DFT results

compound	symmetry	functional	remark	bulk modulus [GPa]	experimental value
cubic perovskite CaTiO<sub>3</sub>	-	rigid-ion Morse (force field)	-	178	CaTiO3 (perovskite, Pnma): bulk modulus = 177 GPa (adiabatic aggregate value)
VSiC2	P3m1	PET-OMat-S (machine-learned potential)	-	199	-
K4Br3Cl	Im-3m	DFT (PBEsol)	-	19	-
cubic LiTiAg<sub>2</sub>	Fm-3m	PET-OMAD-S (machine-learned potential)	-	87	-
trigonal Ba<sub>3</sub>ZrTi<sub>2</sub>O<sub>9</sub>	P-3m1	MACE-MPA-0 (machine-learned potential)	-	157	-
monoclinic AsTaBr<sub>8</sub>	P2/m	PBE+D3(BJ)	-	16	-
rhombohedral TaSi<sub>6</sub>C<sub>7</sub>	R3m	PET-OMat-S (machine-learned potential)	-	203	-
trigonal Zn<sub>3</sub>SeTe<sub>2</sub>	P3m1	PET-OMAD-S+D3(BJ) (machine-learned potential)	-	58	-
MnFeNi6	P4/mmm	MACE-MPA-0 (machine-learned potential)	-	197	-
WMoAl10	P312	PET-OMAD-S (machine-learned potential)	-	133	-
Cu2ZnSnS4	I-42m	vdW-DF-cx	-	80	Cu2ZnSnS4 (ordered kesterite, I-4): bulk modulus = 74 GPa (300 K, high-pressure powder XRD)
rhombohedral In<sub>4</sub>BSb<sub>5</sub>	R3m	PET-OMat-S (machine-learned potential)	-	42	-
orthorhombic TaRuP<sub>2</sub>	Pmm2	PET-MAD-S 1.6 (machine-learned potential)	-	201	-
La3TiAl2O9	Cmmm	SevenNet-0 (machine-learned potential)	-	175	-
zinc-blende GaSb	F-43m	DFT (PBE)	-	44	bulk modulus = 57 GPa
cubic Ti<sub>7</sub>Nb	Im-3m	DFT (PBE)	-	114	-
monoclinic SnSi<sub>5</sub>Ge<sub>6</sub>	C2	DFT (PBE)	-	67	-
trigonal GaYN<sub>2</sub>	P3m1	SevenNet-0+D3(BJ) (machine-learned potential)	doubtful: it relaxed to a cell whose proportions differ from the given one's by over 8%	123	-
NiPtF6	R-3	PET-OMat-S (machine-learned potential)	-	38	-
tetragonal YAlN<sub>2</sub>	P4/mmm	PET-MAD-S 1.6+D3(BJ) (machine-learned potential)	-	181	-
orthorhombic Ag<sub>3</sub>Cu<sub>3</sub>Al<sub>2</sub>	Pmm2	PET-OMat-S (machine-learned potential)	-	110	-
monoclinic Ge<sub>7</sub>C	Cm	PET-OMat-S (machine-learned potential)	-	68	-
orthorhombic Li<sub>2</sub>Ta<sub>2</sub>P<sub>3</sub>Cl<sub>3</sub>	Amm2	MACE-MPA-0 (machine-learned potential)	doubtful: it relaxed to a cell whose proportions differ from the given one's by over 8%	51	-
rhombohedral Sr<sub>2</sub>F<sub>3</sub>Cl	R3m	DFT (PBEsol)	-	44	-